Benchmark for rock-salt ErSb (Fm-3m)

Volume. Calculations give 30.44 Å³/atom with PBE, 29.17 Å³/atom with SevenNet-l3i5 (machine-learned potential), 28.47 Å³/atom with r²SCAN+rVV10, 28.8 Å³/atom with PBEsol, 29.16 Å³/atom with PET-OMat-S (machine-learned potential) and 28.88 Å³/atom with r²SCAN. Measurements give 28.46 Å³/atom (diffraction).

Formation energy. Calculations give -1.342 eV/atom with r²SCAN and -1.349 eV/atom with r²SCAN+rVV10. In the lab it is -226.7 kJ/mol, or -1.175 eV/atom (formation enthalpy, EMF).

Mean speed of sound. Calculations give 2.54 km/s with r²SCAN+rVV10. Experiment gives 2.4 km/s (rocksalt, ceramic, 300 K, pulse-echo ultrasound).